Q: What does r²SCAN+SOC give for the Nb4V2Mo3 (11-20) surface (P-3m1, no. 164) (9.0 Å film) (remark: doubtful)?
A: The density of states within about 0.2 eV of the Fermi level is 1.070 states/eV per atom.

Task: estimate the PBEsol result for a Sb dopant on a Te site (site 1 of 2) in ordered AgGaS0.5Te1.5 (C2, no. 5) (1 in 12) (remark: doubtful: the moment doesn't fit the electron count, so bands are partly filled on this k-mesh).
Answer: net spin moment of the cell 0.889 μB and largest spin moment on one atom 0.182 μB

Q: What does HSE06 give for a Bi dopant on a S site in KMgCuS2 (P-1, no. 2) (1 in 12)?
A: The calculated widest gap near the Fermi level is 1.544 eV, the calculated gap between filled and empty levels is 1.032 eV, the net spin moment of the cell is 1 μB and the largest spin moment on one atom is 0.199 μB.

Q: What does r2SCAN give for the Ti2RuCoSi2 (0 1 0) surface (Pmn21, no. 31) (12.2 Å film)?
A: The surface energy is 2.7 J/m².

Q: What does HSE06 give for PdSeO3 (C2/m, no. 12)?
A: The calculated smallest direct gap is 2.510 eV.

Q: What does PBEsol give for Mn2FeGe (F-43m, no. 216) (remark: doubtful)?
A: The net magnetic moment is 0.5 μB per atom.

Q: What does HISS give for Sr2AgGe2 (C2/m, no. 12)?
A: The calculated band gap is 0.0 eV.

Task: estimate the PBEsol result for a neutral native Sr interstitial in SrGa6 (P4/mmm, no. 123) (28-atom cell, Sr-rich) (remark: doubtful).
Answer: formation energy 3.1 eV

Task: estimate the r2SCAN result for the CaRhZn (0 1 0) surface (Pnma, no. 62) (6.6 Å film).
Answer: work function 3.3 eV

Experimentally, ZnTe (zincblende, F-43m) has an electron affinity of 3.53 eV.
Task: estimate the PBEsol result for the ZnTe (1 1 0) surface (4.3 Å film).
Answer: electron affinity 3.0 eV

Q: What does PBEsol give for a Sn dopant on an In site (next to 3 Co and 3 Cu) in CoCuIn3 (P3m1, no. 156) (1 in 18)?
A: The substitution energy is -0.1 eV.

Q: What does r2SCAN give for an Al dopant on a Ni site (site 5 of 5) in VNi12Sb3 (P4/mmm, no. 123) (8.33% Al)?
A: The density of states within about 0.4 eV of the Fermi level is 0.734 states/eV per atom.

In experiments on undoped La3Au3Sb4 (I-43d), the band gap is 0.15 eV (polycrystal, optical reflectivity).
Q: What does HSE06 give for a Bi dopant on a Sb site in La3Au3Sb4 (I-43d, no. 220) (1 in 16)?
A: The calculated widest gap near the Fermi level is 0.896 eV and the calculated gap between filled and empty levels is 0.896 eV.

Task: estimate the PBEsol result for Bi substituting for Se (next to 4 Cd) in Cd3ZnS2Se2 (P3m1) (1 in 8) (remark: doubtful: the moment doesn't fit the electron count, so bands are partly filled on this k-mesh).
Answer: net spin moment of the cell 0.669 μB and largest spin moment on one atom 0.197 μB

Q: What does r2SCAN give for a neutral Mg vacancy (6-fold site) in ordered MgSi0.5Ge0.5O3 (P1, no. 1) (30-atom cell)?
A: The calculated widest gap near the Fermi level is 1.194 eV and the calculated gap between filled and empty levels is 1.194 eV.

Task: estimate the HSE06 result for the FePt5Zn4 (1 1 0) surface (P4/mmm, no. 123) (7.9 Å film) (remark: doubtful: it includes the strain energy of another functional's geometry).
Answer: surface energy 1.8 J/m²

Q: What does PET-OMat-S (machine-learned potential) give for BaAgVTe3 (P21/m)?
A: The lowest optical phonon at the zone centre (negative if imaginary) is 35.91 cm⁻¹.

Q: What does HISS give for the (010) surface of IrP2 (P21/c) (14.5 Å film)?
A: The calculated smallest direct gap is 0.899 eV.

Q: What does HSE06 give for the Ga3NPAs (1 0 0) surface (Imm2, no. 44) (3.7 Å film)?
A: The mean distance to the nearest neighbour is 2.104 Å, the distance between the film's outermost nuclei is 4.027 Å and the shortest distance between two atoms is 1.844 Å.

Q: What does EAM (force field) give for WPt4Cu3 (I4/mmm, no. 139)?
A: The volume is 14 Å³ per atom.

Q: What does optPBE-vdW give for LaY2In9 (P4/mmm, no. 123)?
A: The density of states within about 0.4 eV of the Fermi level is 0.470 states/eV per atom.

Task: estimate the HSE06 result for a Sc dopant on a Sr site in Sr3MoO6 (R-3, no. 148) (1 in 12).
Answer: calculated widest gap near the Fermi level 2.308 eV, calculated gap between filled and empty levels 1.605 eV, net spin moment of the cell 1 μB and largest spin moment on one atom 0.566 μB

Q: What does rVV10 give for a neutral Te vacancy (site 2 of 2) in ordered PtSSe0.6Te0.4 (P3m1, no. 156) (45-atom cell)?
A: The density of states within about 0.4 eV of the Fermi level is 0.330 states/eV per atom.

Task: estimate the HSE06 result for ordered ScCo2Mg0.5Zn0.5 (Amm2, no. 38).
Answer: volume 13 Å³ per atom